* GaAl2N3 (No. 156), -2% uniaxial strain along [0001]: TASK calculated Eg^dir 4.489 eV; vs experiment: GaAl2N3 (alloy, P63mc): band gap 4.87 eV (film, optical transmittance and reflectance)
* TiTaAl2 (No. 10): HSE06 V/N 16.9 A^3/atom
* La6Al2O (No. 225): vdW-DF-cx (remark: doubtful: it includes the strain energy of another functional's geometry) E_f -0.78 eV atom⁻¹
* BaZrO3 (I4/mcm), +4.5% shear strain between [110] and [001]: r²SCAN+D3(BJ)-ATM static dielectric constant 48.7; vs experiment: unstrained BaZrO3 (perovskite, Pm-3m): static permittivity 43 (298 K)
* LuTiGe4 (No. 38): PET-OMAD-S (machine-learned potential) V/N 17.5 A^3/atom
* Ca2CuS3 (No. 71): HSE06 E_f -1.49 eV atom⁻¹
* BeAl2SiP4 (No. 121): r2SCAN static dielectric constant 9.8
* WNi2 (Immm): r2SCAN density of electronic states g(E) within roughly 0.2 eV on either side of the Fermi level 0.562 states/eV per atom, average electron speed at the Fermi level 4.402 10⁵ m/s
* LaPtPdIn (No. 160): r2SCAN density of electronic states g(E) within roughly 0.2 eV on either side of the Fermi level 0.503 states/eV per atom, average electron speed at the Fermi level 5.646 10⁵ m/s, ħω_p (directional average) 5.133 eV, Drude plasma frequency for light polarized in the basal plane 5.754 eV, unscreened plasma frequency along c 3.582 eV, direction-averaged resistivity scaling figure of merit (ρ0λ) 13.02 10⁻¹⁶ Ω m²
* CsKCd2P2 (No. 164): HSE06 calculated band-gap energy 0.93 eV
* CrMn2Ga (Fm-3m): PBEsol (remark: doubtful) density of electronic states g(E) within roughly 0.2 eV on either side of the Fermi level 0.788 states/eV per atom, average electron speed at the Fermi level 2.211 10⁵ m/s, spin polarization ratio near the Fermi energy -74.70 %, largest on-site spin moment 0.935 μB
* MoCdInF6 (No. 149): HSE06 density ρ 4.239 g/cc, mean nearest-neighbour distance 2.163 Å, a-axis length 5.855 Å, c lattice constant 5.769 Å, Cd-site bond length averaged over the 6 nearest neighbours 2.255 Å
* SiH3Cl (Cmc21), at 4 GPa: r²SCAN+D3(BJ) V/N 12.4 A^3/atom
* NaSbSe2 (No. 166), -1.5% biaxial strain in the (11-20) plane: HSE06 lowest ω_opt(Γ) (< 0 if imaginary) 24.59 cm^-1
* CuZnGe (No. 216): PBEsol density of electronic states g(E) within roughly 0.2 eV on either side of the Fermi level 0.304 states/eV per atom, average electron speed at the Fermi level 10.96 10⁵ m/s, modulus of rigidity (Hill average) 30.04 GPa, Young's modulus E in the Hill approximation 81.86 GPa, second-order elastic constant C11 124.7 GPa, second-order elastic constant C12 86.36 GPa
* K3RbCdAs2 (R3m): SevenNet-0 (machine-learned potential) (remark: without LO-TO splitting) highest Γ-point phonon frequency 241 cm^-1